When B2 ScAl (Pm-3m) is calculated with GGA-PBEsol, the elastic constant C44 is 95.29 GPa and the Hill-averaged Poisson ratio is 0.270.
We ran SevenNet-l3i5 (machine-learned potential) on HfSi4C5 (I-4, #82) and found that its elastic constant C44 is 124.0 GPa, its Hill-averaged Poisson ratio is 0.295, its longitudinal acoustic velocity (polycrystalline average) is 7.788 km/s, its isotropic aggregate VS is 4.200 km/s and its Debye temperature from elastic wave velocities is 622.3 K.
We ran GGA-PBEsol on MoIrSi (F-43m, #216) and found that its elastic constant C44 is 85.81 GPa, its Hill-averaged Poisson ratio is 0.365, its longitudinal acoustic velocity (polycrystalline average) is 5.552 km/s, its isotropic aggregate VS is 2.560 km/s and its Debye temperature from elastic wave velocities is 338.7 K.
We ran AM05 on TiRu (Pm-3m) (on the lattice of HfRu) and found that its elastic constant C44 is 53.86 GPa, its Hill-averaged Poisson ratio is 0.231, its longitudinal acoustic velocity (polycrystalline average) is 5.274 km/s, its isotropic aggregate VS is 3.119 km/s and its Debye temperature from elastic wave velocities is 405.2 K.
As measured, HgTe (F-43m) has a Poisson's ratio of 0.344 (isotropic average of measured elastic constants) and a longitudinal speed of sound of 2.76 km/s (298 K). As measured, HgTe (zincblende, F-43m) has a Debye temperature of 143 K (T → 0 limit, from elastic constants, ultrasonic pulse superposition). We ran PET-MAD-S 1.6 (machine-learned potential) on wurtzite mercury(II) telluride (P63mc, #186) and found that its elastic constant C44 is 11.24 GPa, its Hill-averaged Poisson ratio is 0.342, its longitudinal acoustic velocity (polycrystalline average) is 2.749 km/s, its isotropic aggregate VS is 1.349 km/s and its Debye temperature from elastic wave velocities is 137.1 K.
When CrFeAs2 (P-3m1) is calculated with MACE-MPA-0 (machine-learned potential) (remark: doubtful: it relaxed to a cell whose proportions differ from the given one's by over 8%), the elastic constant C44 is 119.6 GPa, the Hill-averaged Poisson ratio is 0.278, the longitudinal acoustic velocity (polycrystalline average) is 4.610 km/s, the isotropic aggregate VS is 2.556 km/s and the Debye temperature from elastic wave velocities is 343.2 K.
We ran PET-OMat-S (machine-learned potential) on Ti3HfCN3 (R3m, #160) and found that its elastic constant C44 is 169.6 GPa.
We ran MACE-MPA-0 (machine-learned potential) on Eu2OTe (R-3m) and found that its elastic constant C44 is 40.98 GPa, its Hill-averaged Poisson ratio is 0.327, its longitudinal acoustic velocity (polycrystalline average) is 3.334 km/s, its isotropic aggregate VS is 1.689 km/s and its Debye temperature from elastic wave velocities is 195.5 K.